DFT results

## SrScO2F (space group Cmcm)
r2SCAN+rVV10 results
magnetic moment per atom: 0.00 μB per atom

## HgAu2(CN)4 (space group C222)
r2SCAN+rVV10 results
magnetic moment per atom: 0.00 μB per atom

## CrMoO(PO4) (space group C2/c)
r2SCAN+rVV10 results
formation energy from the elements: -2.12 eV atom⁻¹

## LiCaRu2P2 (space group P4mm)
r²SCAN results
mass density: 5.07 g/cm3
energy relative to competing phases: 31 meV per atom
cohesive energy per atom: 4.73 eV atom⁻¹
density of states at the Fermi level: 0.26 per eV per atom

## K2LiScSb2 (space group P-4m2)
r²SCAN results
volume: 31.8 Å³/atom

## molybdenum oxytrichloride (space group P-421m)
r2SCAN+rVV10 results
formation energy from the elements: -1.43 eV atom⁻¹
experiment: MoOCl3 (phase not stated): formation enthalpy = -623.08 kJ/mol

## Li8Fe3N6 (space group Ibam)
r²SCAN results
volume: 9.5 Å³/atom

## zircon-type europium arsenate
GGA-PBE results
magnetic moment per atom: 1.00 μB per atom

## La3MnON4 (space group I4/mcm)
GGA-PBE results
mass density: 6.86 g/cm3
energy relative to competing phases: -35 meV per atom
cohesive energy per atom: 6.03 eV atom⁻¹
density of states at the Fermi level: 0.11 per eV per atom

## Li7Ag5Se6 (space group P1)
r²SCAN results
volume: 19.4 Å³/atom

## Co3PtO6 (space group R3)
r²SCAN results
energy relative to competing phases: 125 meV per atom

## Cs2AgMgF6 (space group P4/mmm)
r²SCAN results
formation energy from the elements: -2.76 eV atom⁻¹

## Lu2CoGaO6 (space group P21/c)
r2SCAN+U results
mass density: 9.25 g/cm3
energy relative to competing phases: 29 meV per atom

## K2Sr2Mo3O12 (space group P1)
r²SCAN results
formation energy from the elements: -2.53 eV atom⁻¹

## Th3PN3 (space group P63mc)
GGA-PBE results
volume: 19.4 Å³/atom

## NbVO3(OH) (space group Cc)
r2SCAN+U results
maximum on-site magnetic moment: 2.06 Bohr magnetons
spontaneous magnetization: 0.49 T
energy advantage of parallel spin alignment over the best alternative arrangement: 3 meV per magnetic atom

## TlAlF4 (space group I4/mcm)
GGA-PBE results
magnetic moment per atom: 0.00 μB per atom

## sulfuric acid (space group C2/c)
r²SCAN results
computed direct gap E_g^dir: 7.25 eV

## KPrPdO3 (space group C2/m)
a Pourbaix diagram (r2SCAN, with tabulated energies of ions and oxides) results
peak proportion of atoms other than oxygen and hydrogen passing into solution or the gas phase in the −0.7 to 0.7 V window at pH 1: 67 %
volume ratio of oxygen-containing solid products to the parent phase at its least stable potential between −0.7 and 0.7 V at pH 1: 0.0
maximum Pourbaix decomposition energy at pH 1 from −0.7 to 0.7 V: 1.15 eV atom⁻¹

## BiPoF (space group P-3m1)
r2SCAN+rVV10 results
volume: 26.6 Å³/atom

## MgAl2Se4 (space group P3m1)
r²SCAN results
magnetic moment per atom: 0.00 μB per atom

## CsCr5Se8 (space group C2/m)
GGA-PBE results
formation energy from the elements: -0.66 eV atom⁻¹

## NaAg2PS4 (space group I222)
r2SCAN+rVV10 results
formation energy from the elements: -0.51 eV atom⁻¹

## Tl2HgSiTe4 (space group C222)
r2SCAN+rVV10 results
mass density: 7.33 g/cm3
energy relative to competing phases: 46 meV per atom
cohesive energy per atom: 2.75 eV atom⁻¹
experiment: Tl2HgSiTe4 (tetragonal, I-42m): density = 7.687 g/cm³ (X-ray density)